{"compound": "Zn6Eu3As4P2", "space_group": "#12", "method": "MACE-MPA-0 (machine-learned potential)", "transverse sound velocity vt of the polycrystalline aggregate [km/s]": 2.275, "Debye temperature from elastic wave velocities [K]": 271.8}
{"compound": "Al6YLa", "space_group": "#187", "method": "RPBE", "average DOS within approximately ±0.4 eV of the Fermi level [states/eV per atom]": 0.336}
{"compound": "ZrTiC2", "space_group": "R-3m", "method": "r2SCAN", "average DOS within approximately ±0.2 eV of the Fermi level [states/eV per atom]": 0.134}
{"compound": "InAgTe2 (11-20) surface", "space_group": "#160", "system": "7.0 Å thick film", "method": "PBE", "CBM depth below vacuum [eV]": 4.5}
{"compound": "WPI", "space_group": "#186", "system": "atomically thin sheet, 2-layer", "method": "LDA", "remark": "doubtful", "E_vac − EF [eV]": 3.4}
{"compound": "Ga3In2AlAs6", "space_group": "#157", "method": "HSE06@PBE", "calculated bandgap energy [eV]": 0.8}
{"compound": "Hg2P3Cl (001) surface", "space_group": "#15", "system": "11.2 Å thick film", "method": "PBE", "calculated bandgap energy [eV]": 0.4}
{"compound": "corundum-type In2O3", "space_group": "R-3c", "lab value": "volume = 12.61 Å³/atom (diffraction)", "method": "PBE", "average volume per atom [Å³/atom]": 13}
{"compound": "SnPbLa2O6", "space_group": "#148", "system": "In_{Pb}, 1 of 4 replaced", "method": "PBE", "lattice parameter along the a axis [Å]": 6.192, "unit-cell parameter c [Å]": 14.75, "average of the 6 shortest interatomic distances from the doping site [Å]": 2.461, "volumetric strain based on volume per atom [%]": -1.518}
{"compound": "GeSiO4", "space_group": "P21", "method": "PBEsol", "formation energy [eV/atom]": -2.3}
{"compound": "ordered In0.8Al0.2As", "space_group": "#8", "system": "V_{As}⁰ (site 3 of 5), supercell size: 30 atoms", "method": "HSE06", "calculated largest eigenvalue gap in the neighborhood of the Fermi level [eV]": 0.282, "calculated ε(lowest unoccupied) − ε(highest occupied) [eV]": 0.000, "cell spin magnetic moment [Bohr magnetons]": 1, "largest local magnetic moment (spin contribution) [Bohr magnetons]": 0.066}
{"compound": "NbN (110) surface", "space_group": "#109", "system": "7.2 Å thick film", "method": "TPSS", "E_vac − E_VBM [eV]": 2.7}
{"compound": "HfTiCN", "space_group": "#6", "system": "Cl_{C} (site 3 of 4), x_Cl = 12.5%", "method": "r2SCAN", "average DOS within approximately ±0.4 eV of the Fermi level [states/eV per atom]": 0.316}
{"compound": "galena (PbS)", "system": "(001) surface plane, 18.0 Å thick film", "lab value": "PbS (Fm-3m): ionisation energy = 5 eV (photoemission threshold)", "method": "WC", "E_vac − E_VBM [eV]": 4.4}
{"compound": "WN", "space_group": "P63mc", "system": "(10-10) surface, 7.5 Å film", "method": "PET-OMat-S (machine-learned potential)", "surface energy γ [J/m2]": 1.2}
{"compound": "ordered Al0.5Ga0.5B2N3", "space_group": "#6", "system": "Ge_{B} (site 1 of 4), 1 of 8 replaced", "method": "PBEsol", "calculated largest eigenvalue gap in the neighborhood of the Fermi level [eV]": 1.202, "calculated ε(lowest unoccupied) − ε(highest occupied) [eV]": 0.000}
{"compound": "In3Sb3SeS2Te6", "system": "atomically thin sheet", "method": "PBEsol", "remark": "doubtful", "CBM depth below vacuum [eV]": 5.1}
{"compound": "NbSrKPO6", "space_group": "#216", "system": "Sr_{K}⁰, supercell size: 40 atoms, reference: pure elements", "method": "PET-MAD-S 1.6 (machine-learned potential)", "formation energy E_f [eV]": -1.3}
{"compound": "La4S3OTe2", "space_group": "#21", "method": "PBEsol", "calculated bandgap energy [eV]": 1.2}
{"compound": "NiCoFe", "space_group": "#44", "system": "B_{i}⁰, supercell size: 27 atoms", "method": "LDA", "greatest distance moved by any host atom [Å]": 0.157}
{"compound": "L10 PtPd", "space_group": "#123", "method": "EAM (force field)", "average volume per atom [Å³/atom]": 15}
{"compound": "Ge4H", "system": "atomically thin sheet, Br-terminated in place of the outermost H", "method": "HSEsol", "calculated bandgap energy [eV]": 0.8}
{"compound": "TaMoN2", "space_group": "P-3m1", "system": "(10-10) surface, 5.0 Å film", "method": "PBE", "surface energy γ [J/m2]": 1.8}
{"compound": "PtTiSe3Te", "space_group": "#8", "system": "atomically thin sheet, 1 layer thick", "method": "PET-OMAD-S (machine-learned potential)", "remark": "doubtful: it includes the strain energy of another functional's geometry", "formation energy [eV/atom]": -0.7}